{"formula": "K2TeSe4", "sg": "C2/m", "xc": "r²SCAN", "optical dielectric constant": 7.86}
{"formula": "Cs2HgO2", "sg": "I4/mmm", "xc": "G0W0 from r2SCAN (with r2SCAN's spin-orbit coupling added)", "calculated lowest direct G₀W₀ quasiparticle gap including SOC [eV]": 4.19, "calculated energy difference between the lowest direct and fundamental quasiparticle gaps (G₀W₀ including spin–orbit coupling) [eV]": 0.09}
{"formula": "LaBeGa", "sg": "P-6m2", "xc": "LDA", "atomic volume [Å³ per atom]": 20.2}
{"formula": "BaMgS4", "sg": "P4/nbm", "xc": "r²SCAN", "density [g cm⁻³]": 3.63, "energy relative to competing phases [meV atom⁻¹]": 187, "E_coh per atom [eV/atom]": 3.82}
{"formula": "MgAl3Te4I", "sg": "P-3m1", "xc": "r2SCAN+rVV10", "atomic volume [Å³ per atom]": 31.7}
{"formula": "MgZnNBr", "sg": "Pmma", "xc": "r²SCAN", "density [g cm⁻³]": 4.05, "E_coh per atom [eV/atom]": 3.20}
{"formula": "KInF3", "sg": "P-1", "xc": "r²SCAN", "atomic volume [Å³ per atom]": 19.1}
{"formula": "HoNiP2", "sg": "I-4m2", "xc": "phonons alone in r2SCAN, at 300 K", "electron mean free path λ at 300 K (r2SCAN) [nm]": 8.2}
{"formula": "Zn3SiO5", "sg": "R3m", "xc": "r²SCAN", "electron effective mass [m_0]": 0.43}
{"formula": "KTl2", "sg": "Fd-3m", "xc": "r²SCAN", "density [g cm⁻³]": 7.36, "energy relative to competing phases [meV atom⁻¹]": 59, "E_coh per atom [eV/atom]": 1.79, "density of states at the Fermi level [per eV per atom]": 0.60}
{"formula": "HfRu2Si2", "sg": "I4/mmm", "xc": "r²SCAN", "calculated bandgap [eV]": 0.00}
{"formula": "Mo3Tc", "sg": "Fm-3m", "xc": "LDA", "inverse absorption coefficient α⁻¹ at 30.4 nm from time-dependent density functional theory [nm]": 5.0, "inverse absorption coefficient α⁻¹ at 58.4 nm from time-dependent density functional theory [nm]": 5.5, "TDDFT reflectance at 30.4 nm [%]": 5.49, "TDDFT reflectance at 58.4 nm [%]": 40.7}
{"formula": "beta-SnSe", "sg": "Cmcm", "xc": "HSE", "calculated bandgap [eV]": 0.54, "lab value": "SnSe (orthorhombic (GeS-type, Pnma)): band gap 0.99 eV (single crystal, 20 K, x-polarised optical absorption)"}
{"formula": "CsCo2NbSe6", "sg": "C2", "xc": "r²SCAN", "density [g cm⁻³]": 4.91, "E_coh per atom [eV/atom]": 3.91}
{"formula": "RbNa5As2", "sg": "P4/mmm", "case": "temperature: 300", "xc": "PET-OMAD, anharmonic (SCPH) (on a structure that the potential relaxed and DFT didn't)", "minimum static SCPH frequency in the supercell at 300 K with a machine-learning interatomic potential [cm⁻¹]": -22, "static-limit frequency of the lowest-lying mode that doubles the unit cell, from SCPH at 300 K with a machine-learned force field [cm⁻¹]": -22, "static-limit frequency of the softest q = 0 optical phonon (if polar) at 300 K from SCPH with a machine-learned force field [cm⁻¹]": 24, "anharmonicity measure σ^A at 300 K (SCPH, MLIP)": 0.38}
{"formula": "Sr4Al6WO16", "sg": "I-4", "xc": "r²SCAN", "density [g cm⁻³]": 3.71, "energy relative to competing phases [meV atom⁻¹]": 12, "E_coh per atom [eV/atom]": 6.26}
{"formula": "gamma-Si3N4", "sg": "Fd-3m", "xc": "r²SCAN", "energy relative to competing phases [meV atom⁻¹]": 161}
{"formula": "Mg3WO6", "sg": "R3", "case": "temperature: 300", "xc": "Boltzmann equation in r2SCAN", "r²SCAN-calculated mean κph at 300 K [W m⁻¹ K⁻¹]": 6.9, "lowest directional κL at 300 K (r2SCAN, phonon BTE) [W m⁻¹ K⁻¹]": 6.91, "max/min LTC anisotropy at 300 K (DFT-r2SCAN + BTE)": 1.00, "r2SCAN BTE mode-averaged phonon linewidth normalized by frequency at 300 K [%]": 1.8, "off-diagonal fraction κOD/κL at 300 K (BTE, r2SCAN) [%]": 6}
{"formula": "GeIr2Se3", "sg": "R-3", "case": "element: Ge", "xc": "a learned potential, harmonic, on a structure that the potential relaxed and DFT didn't", "wavenumber of the lowest-lying q = 0 optical phonon computed with an ML potential (negative for an unstable mode) [cm⁻¹]": 90, "MLIP highest zone-center phonon frequency without the non-analytical correction [cm⁻¹]": 267, "lowest cell-doubling zone-boundary phonon frequency (MLIP, imaginary modes shown as negative) [cm⁻¹]": 62, "largest imaginary phonon frequency from a machine-learning potential (given as negative, 0 if none) [cm⁻¹]": 0, "highest phonon wavenumber calculated with a machine-learning force field [cm⁻¹]": 269, "average phonon frequency from a machine-learning interatomic potential [cm⁻¹]": 177}
{"formula": "Ni3HgInS2", "sg": "R-3m", "xc": "r²SCAN", "ΔHf [eV/atom]": -0.39}
{"formula": "SnF2", "sg": "Fdd2", "xc": "r²SCAN", "magnetic moment per atom [μB/atom]": 0.00}
{"formula": "BaTiS3", "sg": "P6_3mc", "xc": "r2SCAN+rVV10", "ΔHf [eV/atom]": -1.97}
{"formula": "KGe2H", "sg": "P3m1", "xc": "Pollmann-Büttner model on r2SCAN, with the ions' screening", "phonon-screened direct-exciton binding energy Eb [eV]": 0.007, "direct exciton radius including ionic screening [Å]": 86.4}
{"formula": "MoBeB", "sg": "P-6m2", "xc": "r²SCAN", "calculated bandgap [eV]": 0.00}